Computed values

DFT (r2SCAN) run on LiBiCl₆ (P312, trigonal) finished: density = 3.522 g/cc, average nearest-neighbor distance ⟨dNN⟩ = 2.525 Å, cell length a = 6.275 Å, cell length c = 5.926 Å, avg. NN distance at the Cl site (2 neighbors) = 2.573 Å
GLLB-SC run on Cd₂Mg₂STe₃ (Amm2, orthorhombic) finished: directional harmonic mean hole mass ⟨1/mh*⟩⁻¹ = 0.387 m₀
DFT (PBEsol) run on YHfRuAg (P4mm, tetragonal) finished: incompressibility = 117 GPa
MACE-MPA-0 (machine-learned potential) run on Ag₂In₂TeSe₃ (C2, monoclinic) finished: mean atomic volume = 30.6 A^3/atom
AM05 run on Au₂HgTe₂ (Pmmn, orthorhombic) (remark: doubtful: it includes the strain energy of another functional's geometry) finished: formation enthalpy = 0.00 eV per atom
DFT (PBEsol) run on Cd₃Zn₃S₅Te (P3m1, trigonal) finished: frequency of the lowest Γ-point optical mode (negative values denote imaginary frequencies) = 18.33 cm⁻¹
r²SCAN+rVV10 run on Cd₃HgMn₂Te₆ (P3m1, trigonal), at the lattice parameters of Cd₃HgZn₂Te₆ finished: magnetic moment = 0.83 Bohr magnetons per atom
DFT (PBEsol) run on LaAuSe₂ (Pnnm, orthorhombic) finished: incompressibility = 44 GPa
PET-MAD-S 1.6 (machine-learned potential) run on Ga₂PN (Pmc2₁, orthorhombic) finished: formation energy referenced to the P63mc phases of GaN and GaP = 182.5 meV atom⁻¹
vdW-DF3-opt1 run on Nb₄MoSi (Cmmm, orthorhombic) finished: calculated energy gap = 0.00 eV
MS-B86bl run on Zr₂B (R3m, rhombohedral) finished: D(E) averaged from about 0.2 eV below to about 0.2 eV above EF = 0.709 states/eV per atom
PET-MAD-S 1.6 (machine-learned potential) run on BaAg2SnS2Te2 (C2) (remark: without LO-TO splitting) finished: ω_max(Γ) = 325 cm⁻¹
HISS run on Mg₃SnS₄ (P4/mmm, tetragonal) finished: frequency of the lowest Γ-point optical mode (negative values denote imaginary frequencies) = 71.84 cm⁻¹
hybrid DFT (HSE06) run on cubic inverse perovskite Ca₃GeO, 4 GPa finished: calculated direct gap Eg,dir = 0.445 eV; vs measured: Ca3GeO (Imma) at ambient pressure: band gap 0.8 eV (powder, diffuse reflectance)
hybrid DFT (HSE06) run on GdSeF (P4/nmm, tetragonal), at the lattice parameters of GdSF finished: magnetic moment = 2.33 Bohr magnetons per atom
DFT (r2SCAN) run on TaNb₃ (P2/m, monoclinic), at the lattice parameters of TaMo₃ (remark: doubtful) finished: Fermi velocity averaged over the Fermi surface = 4.750 10⁵ m/s